Computed values

## W3TiC2Si2 in P3m1
DFT-r2SCAN results
volume: 12.8 Å^3/atom

## alpha-SnS in Pnma, -3% biaxial strain in the (001) plane
DFT-PBEsol results
volume: 23.2 Å^3/atom
observed: unstrained SnS (Pnma): volume = 24.54 Å³/atom (diffraction)